* Pd-Zn compound PdZn<sub>4</sub> (No. 71), on the lattice of PdCu4: HSE density of states within about 0.2 eV of the Fermi level 0.221 states/eV per atom
* vanadium boride (V<sub>3</sub>B<sub>4</sub>) (No. 71), +1.5% uniaxial strain along [001]: r²SCAN volume 8.5 Å³/atom; vs measured: unstrained V3B4 (Immm): volume 8.52 Å³/atom (diffraction)
* C3H3IO2 (Cmce), at 1 GPa: rVV10 calculated band gap 2.27 eV
* Mg<sub>2</sub>Cd<sub>3</sub>Se<sub>4</sub>Te (No. 44): PBE0-1/3 volume 28.8 Å³/atom